{"compound": "YInAl2N4", "space_group": "R3m", "system": "(11-20) surface, 4.7 Å film", "method": "PBEsol", "avg. NN distance rNN [Å]": 1.926, "slab thickness between the outermost nuclei [Å]": 4.324, "smallest interatomic separation [Å]": 1.790}
{"compound": "IrPd2", "space_group": "Cmmm", "system": "(010) surface, d_slab = 11.6 Å", "method": "PBEsol", "surface energy γ [J/m^2]": 2.77}
{"compound": "ordered In0.25Ga0.75Sb", "space_group": "P-43m", "method": "PET-OMat-S (machine-learned potential)", "VRH shear modulus G [GPa]": 24.74, "VRH-averaged elastic modulus E [GPa]": 62.14, "highest zone-center phonon frequency of the computed cell [cm-1]": 200.1, "mixing enthalpy with respect to F-43m InSb and F-43m GaSb [meV/atom]": 12.33, "isotropic Poisson ratio (VRH)": 0.256, "empirical-model Hv [GPa]": 3.736}
{"compound": "KIn4", "space_group": "I4/mmm", "system": "(100) surface, d_slab = 9.9 Å", "method": "MACE-MPA-0 (machine-learned potential)", "surface energy γ [J/m^2]": 0.38}
{"compound": "t-hafnium(IV) oxide", "system": "(100) surface, d_slab = 5.3 Å", "method": "PBE", "calculated E_gap [eV]": 2.54, "observed": "bulk HfO2 (monoclinic, P21/c): band gap = 5.7 eV"}
{"compound": "ordered Sc0.6Al0.2In0.2N", "space_group": "Cm", "method": "r2SCAN", "remark": "doubtful: it includes the strain energy of another functional's geometry", "mixing enthalpy with respect to C2/m Sc3In2N5 and C2/m Sc3Al2N5 [meV/atom]": 27.92}
{"compound": "HfPtS2Te2", "space_group": "Pm", "system": "2D slab, 2-layer-thick film", "method": "RPBE", "remark": "doubtful", "E_vac − EF [eV]": 4.43}
{"compound": "chromium silicon tritelluride", "space_group": "R-3", "system": "2D slab, 1 monolayer", "method": "r2SCAN", "electron effective mass m* [m_e]": 0.49}
{"compound": "Fe2Co2PtNi", "space_group": "P4/mmm", "system": "(110) surface, d_slab = 4.1 Å", "method": "PBE", "calculated E_gap [eV]": 0.00}
{"compound": "elemental silicon", "method": "r2SCAN", "average volume per atom [Å^3/atom]": 20.1, "observed": "volume = 20.02 Å³/atom (298 K, diffraction)"}
{"compound": "Na2Au", "space_group": "I4/mcm", "system": "(101) surface, d_slab = 4.3 Å", "method": "PBEsol", "calculated E_gap [eV]": 0.00}
{"compound": "CdZnTe2", "space_group": "I-42d", "system": "(110) surface, 4.4 Å film", "method": "HSE06", "calculated E_gap [eV]": 2.98}
{"compound": "cerium dialuminide", "space_group": "Fd-3m", "system": "V(Al)^{0}, supercell size: 24 atoms", "method": "PBEsol", "electronic density of states near the Fermi level (within about 0.4 eV) [states/eV per atom]": 1.948, "DOS spin polarization near EF [%]": 42.84, "net spin magnetization integrated over the cell [Bohr magnetons]": 6.053, "highest spin moment of any atom [Bohr magnetons]": 0.647}
{"compound": "Ni2PdSb4", "space_group": "C2/m", "method": "PBEsol", "smallest interatomic separation [Å]": 2.605}
{"compound": "Sn4SeS7", "system": "sheet", "method": "PBE", "remark": "doubtful", "IP [eV]": 6.47}
{"compound": "AsSbBrCl2I3", "system": "2D slab", "method": "PBE", "remark": "doubtful", "conduction band minimum below the vacuum level [eV]": 4.15}